Computed values

When AuBiPb (F-43m, cubic) is calculated with r2SCAN, the enthalpy of formation is 0.0 eV per atom. We ran optB86b-vdW on K2PdSe2 (Immm, orthorhombic) and found that its enthalpy of formation is -0.9 eV per atom. We ran r2SCAN+rVV10 on AsCsNa2 (Pmmn, orthorhombic) and found that its enthalpy of formation is -0.5 eV per atom. We ran optB86b-vdW on AlPS4 (Cmcm, orthorhombic) and found that its enthalpy of formation is -0.6 eV per atom. We ran r2SCAN on scheelite-type PbWO4 (I41/a) and found that its enthalpy of formation is -2.1 eV per atom. As measured, it has a formation enthalpy of -1121 kJ/mol (298 K, Kubaschewski's thermochemical tables). We ran r2SCAN+rVV10 on GaK2NbS4 (I-42m, tetragonal) and found that its enthalpy of formation is -1.1 eV per atom. When Al3CuMg2 (P6_3/mmc, hexagonal) is calculated with r2SCAN, the enthalpy of formation is -0.1 eV per atom. When Al2GeSe3Br2 (P-3m1) is calculated with r2SCAN+D4, the enthalpy of formation is -0.9 eV per atom. We ran r2SCAN on LaTh2 (P-3m1, trigonal) and found that its enthalpy of formation is 0.0 eV per atom. We ran r2SCAN+rVV10 on BiIO6Zr (P2_1/c, monoclinic) and found that its enthalpy of formation is -1.8 eV per atom. When MgTiH4 (P4/mmm) is calculated with r2SCAN, the enthalpy of formation is -0.4 eV per atom. When B2 CdLu is calculated with r2SCAN, the enthalpy of formation is -0.3 eV per atom. We ran r2SCAN on CaOs2P2 (I4/mmm, tetragonal) and found that its enthalpy of formation is -0.7 eV per atom. We ran r2SCAN on Pt3SbSr (I4mm, tetragonal) and found that its enthalpy of formation is -0.7 eV per atom. When Ca5Sn3 (I4/mcm, tetragonal) is calculated with r2SCAN, the enthalpy of formation is -0.8 eV per atom. When AuCsO2Rb2 (Pnnm, orthorhombic) is calculated with r2SCAN, the enthalpy of formation is -1.1 eV per atom. We ran r2SCAN on Bi2LiNa (P4/mmm, tetragonal) and found that its enthalpy of formation is -0.4 eV per atom. We ran r2SCAN on NaSTaTe (R3m, rhombohedral) and found that its enthalpy of formation is -0.9 eV per atom. When F8Hg3O2Ta2 (P2_1/c, monoclinic) is calculated with r2SCAN+rVV10, the enthalpy of formation is -2.6 eV per atom. When CuNbTe2 (P21/m) is calculated with r2SCAN+rVV10, the enthalpy of formation is -0.4 eV per atom. We ran r2SCAN on LaLi2P2 (I4/mmm, tetragonal) and found that its enthalpy of formation is -1.1 eV per atom. When CuCdGaS3 (Cm) is calculated with r2SCAN, the enthalpy of formation is -0.7 eV per atom. When CoRuP2 (Pmn21) is calculated with r2SCAN, the enthalpy of formation is -0.6 eV per atom. When AgLiS2Zn (P3m1, trigonal) is calculated with r2SCAN, the enthalpy of formation is -0.8 eV per atom. When Cu5GaZn2 (I4/mmm, tetragonal) is calculated with r2SCAN, the enthalpy of formation is -0.1 eV per atom. We ran r2SCAN on H4Mg2Ru (Cmcm, orthorhombic) and found that its enthalpy of formation is -0.4 eV per atom. When Li2MoF6 (P21/c) is calculated with r2SCAN+U, the enthalpy of formation is -3.0 eV per atom. We ran PBEsol on Nb2ReAl (Fm-3m) and found that its enthalpy of formation is -0.1 eV per atom. We ran r2SCAN+rVV10 on CsO6Te2Tl3 (P2_1, monoclinic) and found that its enthalpy of formation is -1.2 eV per atom. When F4NaY (P4/mmm, tetragonal) is calculated with r2SCAN, the enthalpy of formation is -4.0 eV per atom. Experimentally, F4NaY (alloy, P-6) has a formation enthalpy of -2311 kJ/mol, or -3.992 eV/atom (298 K, oxide melt solution calorimetry). We ran r2SCAN on AlAuSr (P4/nmm, tetragonal) and found that its enthalpy of formation is -0.7 eV per atom. We ran r2SCAN on CuAlP4 (P41) and found that its enthalpy of formation is -0.3 eV per atom.